- Sc2AsPO8 in No. 119: DFT-PBE calculated width of the largest electronic gap close to EF 3.875 eV, calculated energy gap between occupied and unoccupied states 3.875 eV
- GaAlO3 in Cm: DFT-PBEsol calculated width of the largest electronic gap close to EF 2.856 eV, calculated energy gap between occupied and unoccupied states 2.856 eV; vs measured: GaAlO3 (alloy, R-3c): band gap 6.45 eV (film, XPS energy-loss onset)
- Sb4Se3Te3 in No. 6, V_Se[0] (site 5 of 6), supercell size: 40 atoms: HSE06@PBE calculated width of the largest electronic gap close to EF 0.367 eV, calculated energy gap between occupied and unoccupied states 0.367 eV; vs measured: undoped Sb2Se1.5Te1.5 (alloy): optical gap 0.09 eV (optical properties)
- Al8As7Sb in No. 6: TPSS calculated width of the largest electronic gap close to EF 1.404 eV, calculated energy gap between occupied and unoccupied states 1.404 eV
- InGaAl2O6 in No. 8: HSEsol calculated width of the largest electronic gap close to EF 4.082 eV, calculated energy gap between occupied and unoccupied states 4.082 eV
- CsMnSb in P4/nmm, Bi substituting for Sb, 1 in 8: DFT-PBEsol calculated width of the largest electronic gap close to EF 0.586 eV, calculated energy gap between occupied and unoccupied states 0.586 eV
- NbVO5 in No. 62: DFT-HSE06 calculated width of the largest electronic gap close to EF 3.244 eV, calculated energy gap between occupied and unoccupied states 3.244 eV
- CsCu2I3 in No. 63, Te_I (5-fold site), 1 in every 12 substituted: r2SCAN+D3(BJ) calculated width of the largest electronic gap close to EF 2.174 eV, calculated energy gap between occupied and unoccupied states 0.239 eV
- In4Al4P4Sb3As in R3m, Cd substituting for In (next to 3 P and 1 Sb), 1 in 8: DFT-r2SCAN calculated width of the largest electronic gap close to EF 0.522 eV, calculated energy gap between occupied and unoccupied states 0.000 eV
- WMoS4 in No. 187, Cl_S (next to 3 Mo), doped with 2.78% chlorine: r2SCAN+D3(BJ) calculated width of the largest electronic gap close to EF 0.850 eV, calculated energy gap between occupied and unoccupied states 0.000 eV; vs measured: undoped WMoS4 (alloy, P63/mmc): band gap 1.4 eV (photoluminescence at ambient conditions)
- rhombohedral BiFeO3: DFT-HSE06 calculated width of the largest electronic gap close to EF 3.450 eV, calculated energy gap between occupied and unoccupied states 3.450 eV, largest atomic spin magnetic moment 4.132 μB; vs measured: ordered moment 3.9 μB (for Fe, give or take 0.2, including the spin that spreads onto neighbouring oxygen, at 5 K, by inelastic neutron scattering, on a single crystal)
- inverse spinel MgGa2O4 in Imma, In substituting for Ga (6-fold site), 1 in 8: HSE06@PBE calculated width of the largest electronic gap close to EF 4.160 eV, calculated energy gap between occupied and unoccupied states 4.160 eV